{"formula": "CuAlI3Br", "sg": "Cm", "case": "at 0.5 GPa", "xc": "PBE+D3(BJ)", "lattice constant a [Å]": 12.97, "b [Å]": 3.878, "lattice parameter c [Å]": 6.947, "crystallographic density Dx [g/cc]": 5.325, "average distance from each atom to its closest neighbor [Å]": 2.652, "longest Cu–neighbour distance in the first coordination sphere [Å]": 2.824}
{"formula": "CsGaF4", "sg": "I-4m2, #119", "xc": "DFT-PBE", "lattice constant a [Å]": 7.904, "crystallographic density Dx [g/cc]": 3.532, "average distance from each atom to its closest neighbor [Å]": 2.023}
{"formula": "TiSnSe4", "sg": "P-3m1, #164", "case": "+0.5% isotropic strain within the (0001) plane", "xc": "PBE+D3(BJ)", "lattice constant a [Å]": 3.698, "lattice parameter c [Å]": 11.77, "crystallographic density Dx [g/cc]": 5.746, "average distance from each atom to its closest neighbor [Å]": 2.640, "shortest Sn nearest-neighbour distance [Å]": 2.690, "longest Sn–neighbour distance in the first coordination sphere [Å]": 2.690}
{"formula": "La4Ni3O8", "sg": "I4/mmm, #139", "case": "+1% isotropic strain within the (001) plane", "xc": "DFT-PBE", "lattice constant a [Å]": 4.005, "lattice parameter c [Å]": 26.19, "crystallographic density Dx [g/cc]": 6.796, "average distance from each atom to its closest neighbor [Å]": 2.173, "shortest La nearest-neighbour distance [Å]": 2.372, "longest La–neighbour distance in the first coordination sphere [Å]": 2.648, "measured": "unstrained La4Ni3O8 (I4/mmm): a = 3.963, c = 26.037 Å (15 K, neutron powder diffraction)"}
{"formula": "ordered Ge0.5Si0.5O2", "sg": "P2_1/c, #14", "case": "+1% uniaxial deformation along [010]", "xc": "DFT-PBEsol", "lattice constant a [Å]": 5.102, "b [Å]": 4.365, "lattice parameter c [Å]": 5.101, "crystallographic density Dx [g/cc]": 5.266, "average distance from each atom to its closest neighbor [Å]": 1.786, "shortest Ge nearest-neighbour distance [Å]": 1.863}
{"formula": "rutile GeO2", "case": "-3% isotropic strain within the (001) plane", "xc": "DFT-PBE", "lattice constant a [Å]": 4.352, "lattice parameter c [Å]": 2.968, "crystallographic density Dx [g/cc]": 6.183, "average distance from each atom to its closest neighbor [Å]": 1.878, "shortest O nearest-neighbour distance [Å]": 1.878, "longest O–neighbour distance in the first coordination sphere [Å]": 1.908, "measured": "unstrained GeO2 (tetragonal, P42/mnm): a = 4.396, c = 2.863 Å, density = 6.3 g/cm³"}
{"formula": "WTi2", "sg": "I4/mmm, #139", "case": "+0.75% isotropic strain within the (001) plane", "xc": "DFT-PBEsol", "lattice constant a [Å]": 3.215, "lattice parameter c [Å]": 9.350, "crystallographic density Dx [g/cc]": 9.606, "average distance from each atom to its closest neighbor [Å]": 2.695, "shortest W nearest-neighbour distance [Å]": 2.695, "longest W–neighbour distance in the first coordination sphere [Å]": 2.695}
{"formula": "Re3Fe3Pt2", "sg": "Amm2, #38", "xc": "DFT-PBEsol", "lattice constant a [Å]": 4.226, "b [Å]": 5.401, "lattice parameter c [Å]": 9.244, "crystallographic density Dx [g/cc]": 17.57, "average distance from each atom to its closest neighbor [Å]": 2.530}
{"formula": "Mo7CrN8", "sg": "Pmm2, #25", "case": "-1.2% isotropic strain within the (001) plane", "xc": "DFT-PBEsol", "lattice constant a [Å]": 2.777, "b [Å]": 11.07, "lattice parameter c [Å]": 4.910, "crystallographic density Dx [g/cc]": 9.190, "average distance from each atom to its closest neighbor [Å]": 2.102, "shortest Mo nearest-neighbour distance [Å]": 2.089}
{"formula": "AuInSe2", "sg": "P3m1, #156", "xc": "DFT-PBEsol", "lattice constant a [Å]": 4.293, "lattice parameter c [Å]": 6.878, "crystallographic density Dx [g/cc]": 7.104, "average distance from each atom to its closest neighbor [Å]": 2.575}
{"formula": "Pb2BiTaO6", "sg": "Amm2, #38", "case": "-1.5% isotropic strain within the (100) plane", "xc": "DFT-PBEsol", "lattice constant a [Å]": 8.146, "b [Å]": 6.235, "lattice parameter c [Å]": 6.419, "crystallographic density Dx [g/cc]": 9.170, "average distance from each atom to its closest neighbor [Å]": 2.063, "shortest Ta nearest-neighbour distance [Å]": 1.854}
{"formula": "HfZr2SiO8", "sg": "C2/m, #12", "xc": "DFT-PBEsol", "lattice constant a [Å]": 9.235, "b [Å]": 6.219, "lattice parameter c [Å]": 4.729, "crystallographic density Dx [g/cc]": 6.323, "average distance from each atom to its closest neighbor [Å]": 1.914, "angle between the a and c axes of the conventional cell [°]": 90.09}
{"formula": "NbCr2RuCN", "sg": "Pm", "xc": "DFT-PBE", "lattice constant a [Å]": 6.117, "b [Å]": 3.083, "lattice parameter c [Å]": 7.107, "crystallographic density Dx [g/cc]": 8.029, "average distance from each atom to its closest neighbor [Å]": 1.969, "angle between the a and c axes of the conventional cell [°]": 90.78}
{"formula": "M'-LuTaO4", "sg": "P2/c, #13", "case": "-1% uniaxial deformation along [010]", "xc": "DFT-PBEsol", "lattice constant a [Å]": 5.068, "b [Å]": 5.331, "lattice parameter c [Å]": 5.244, "crystallographic density Dx [g/cc]": 9.908, "average distance from each atom to its closest neighbor [Å]": 1.972, "shortest Lu nearest-neighbour distance [Å]": 2.248, "measured": "LuTaO4 (M'-type fergusonite, P2/a, P2/c): a = 5.237, b = 5.424, c = 5.058 Å (ceramic, P2/a setting, powder XRD, on the paper's own axes); unstrained LuTaO4 (phase not stated): density = 9.75 g/cm³"}
{"formula": "alpha-Ti3C2Si", "xc": "DFT-PBEsol", "lattice constant a [Å]": 3.042, "lattice parameter c [Å]": 17.59, "crystallographic density Dx [g/cc]": 4.611, "average distance from each atom to its closest neighbor [Å]": 2.190, "measured": "a = 3.065, c = 17.635 Å (diffraction), density = 4.52 g/cm³ (theoretical (X-ray) density)"}
{"formula": "ordered YIn0.5Ga0.5O3", "sg": "P-6m2, #187", "case": "at a pressure of 16 GPa", "xc": "DFT-PBEsol", "lattice constant a [Å]": 3.495, "lattice parameter c [Å]": 11.44, "crystallographic density Dx [g/cc]": 6.289, "average distance from each atom to its closest neighbor [Å]": 2.004, "shortest Y nearest-neighbour distance [Å]": 2.212, "longest Y–neighbour distance in the first coordination sphere [Å]": 2.228}
{"formula": "ordered LiCl0.8Br0.2", "sg": "Immm, #71", "case": "+2.4% isotropic strain within the (010) plane", "xc": "DFT-PBEsol", "lattice constant a [Å]": 3.715, "b [Å]": 5.067, "lattice parameter c [Å]": 18.60, "crystallographic density Dx [g/cc]": 2.433, "average distance from each atom to its closest neighbor [Å]": 2.534, "shortest Br nearest-neighbour distance [Å]": 2.533}
{"formula": "LaIr3", "sg": "R-3m", "xc": "DFT (r2SCAN)", "lattice constant a [Å]": 5.392, "lattice parameter c [Å]": 26.59, "crystallographic density Dx [g/cc]": 15.97, "average distance from each atom to its closest neighbor [Å]": 2.751, "shortest Ir nearest-neighbour distance [Å]": 2.610, "longest Ir–neighbour distance in the first coordination sphere [Å]": 2.766, "measured": "a = 5.32, c = 26.34 Å (rhombohedral PuNi3 type, hexagonal setting, diffraction)"}
{"formula": "ZrTi2GeO8", "sg": "P2, #3", "case": "-1.5% uniaxial deformation along [010]", "xc": "DFT-PBE", "lattice constant a [Å]": 5.446, "b [Å]": 5.338, "lattice parameter c [Å]": 5.721, "crystallographic density Dx [g/cc]": 4.399, "average distance from each atom to its closest neighbor [Å]": 1.935, "shortest Zr nearest-neighbour distance [Å]": 2.045}
{"formula": "Ag7CuNi4Sn4", "sg": "Pm, #6", "case": "-2% isotropic strain within the (010) plane", "xc": "DFT-PBE", "lattice constant a [Å]": 5.694, "b [Å]": 4.541, "lattice parameter c [Å]": 10.40, "crystallographic density Dx [g/cc]": 9.565, "average distance from each atom to its closest neighbor [Å]": 2.678, "shortest Ag nearest-neighbour distance [Å]": 2.657}
{"formula": "Pd3Ag3Sn2", "sg": "Pmm2, #25", "case": "-1.6% isotropic strain within the (100) plane", "xc": "DFT (r2SCAN)", "lattice constant a [Å]": 4.781, "b [Å]": 5.765, "lattice parameter c [Å]": 4.934, "crystallographic density Dx [g/cc]": 10.75, "average distance from each atom to its closest neighbor [Å]": 2.801, "shortest Ag nearest-neighbour distance [Å]": 2.774}
{"formula": "Co3TlN", "sg": "Pm-3m, #221", "case": "spin polarization neglected", "xc": "DFT-PBE", "lattice constant a [Å]": 3.861, "crystallographic density Dx [g/cc]": 11.40, "average distance from each atom to its closest neighbor [Å]": 2.090}
{"formula": "MnFe2", "sg": "P-3m1, #164", "case": "-3% isotropic strain within the (0001) plane", "xc": "DFT (LDA)", "lattice constant a [Å]": 2.329, "lattice parameter c [Å]": 5.973, "crystallographic density Dx [g/cc]": 9.864, "average distance from each atom to its closest neighbor [Å]": 2.329, "shortest Mn nearest-neighbour distance [Å]": 2.329, "longest Mn–neighbour distance in the first coordination sphere [Å]": 2.403}
{"formula": "ordered Zr0.25Hf0.75Si", "sg": "Pmm2, #25", "case": "at a pressure of 3 GPa", "xc": "DFT-PBE", "lattice constant a [Å]": 3.876, "b [Å]": 7.619, "lattice parameter c [Å]": 4.696, "crystallographic density Dx [g/cc]": 8.850, "average distance from each atom to its closest neighbor [Å]": 2.716, "shortest Si nearest-neighbour distance [Å]": 2.712}
{"formula": "W3CrN4", "sg": "C2/m, #12", "case": "at a pressure of 10 GPa", "xc": "DFT-PBEsol", "lattice constant a [Å]": 4.816, "b [Å]": 2.778, "lattice parameter c [Å]": 11.07, "crystallographic density Dx [g/cc]": 14.79, "average distance from each atom to its closest neighbor [Å]": 2.102, "⟨dNN⟩ (W site, 6-fold coordination) [Å]": 2.151}
{"formula": "CoNiIn", "sg": "P3m1, #156", "case": "+2% isotropic strain within the (0001) plane", "xc": "DFT-PBEsol", "lattice constant a [Å]": 4.287, "lattice parameter c [Å]": 5.144, "crystallographic density Dx [g/cc]": 9.427, "average distance from each atom to its closest neighbor [Å]": 2.520, "shortest Co nearest-neighbour distance [Å]": 2.492, "longest Co–neighbour distance in the first coordination sphere [Å]": 3.045}
{"formula": "Bi2TiWO8", "sg": "C2, #5", "case": "+1.2% uniaxial deformation along [010]", "xc": "DFT-PBE", "lattice constant a [Å]": 7.132, "b [Å]": 11.59, "lattice parameter c [Å]": 5.050, "crystallographic density Dx [g/cc]": 8.026, "average distance from each atom to its closest neighbor [Å]": 1.946, "shortest W nearest-neighbour distance [Å]": 1.839}
{"formula": "zinc-blende FeN", "sg": "F-43m", "case": "at 6 GPa", "xc": "DFT-PBE", "remark": "doubtful", "lattice constant a [Å]": 4.220, "crystallographic density Dx [g/cc]": 6.173, "average distance from each atom to its closest neighbor [Å]": 1.827, "shortest Fe nearest-neighbour distance [Å]": 1.827, "longest Fe–neighbour distance in the first coordination sphere [Å]": 1.827, "ΔV/V0 [%]": -2.086, "measured": "FeN (γ″, zincblende, F-43m) at ambient pressure: a = 4.33 Å"}
{"formula": "HfTi2", "sg": "C2/m, #12", "case": "-2.4% uniaxial deformation along [001]", "xc": "DFT-PBE", "lattice constant a [Å]": 11.00, "b [Å]": 3.086, "lattice parameter c [Å]": 6.900, "crystallographic density Dx [g/cc]": 7.997, "average distance from each atom to its closest neighbor [Å]": 2.897, "shortest Hf nearest-neighbour distance [Å]": 2.951}
{"formula": "HfZrCN", "sg": "R3m, #160", "case": "-2.4% isotropic strain within the (0001) plane", "xc": "DFT-PBEsol", "lattice constant a [Å]": 3.163, "lattice parameter c [Å]": 16.13, "crystallographic density Dx [g/cc]": 10.54, "average distance from each atom to its closest neighbor [Å]": 2.255, "shortest Zr nearest-neighbour distance [Å]": 2.273, "longest Zr–neighbour distance in the first coordination sphere [Å]": 2.297}
{"formula": "GeC", "sg": "Pm, #6", "case": "-0.5% uniaxial deformation along [100]", "xc": "DFT-PBE", "lattice constant a [Å]": 4.991, "b [Å]": 2.816, "lattice parameter c [Å]": 7.514, "crystallographic density Dx [g/cc]": 5.584, "average distance from each atom to its closest neighbor [Å]": 1.827, "shortest Ge nearest-neighbour distance [Å]": 2.023}
{"formula": "Fe2RhCo", "sg": "P4/mmm", "xc": "DFT-PBEsol", "lattice constant a [Å]": 2.885, "lattice parameter c [Å]": 5.815, "crystallographic density Dx [g/cc]": 9.381, "average distance from each atom to its closest neighbor [Å]": 2.477, "shortest Rh nearest-neighbour distance [Å]": 2.566, "longest Rh–neighbour distance in the first coordination sphere [Å]": 2.908}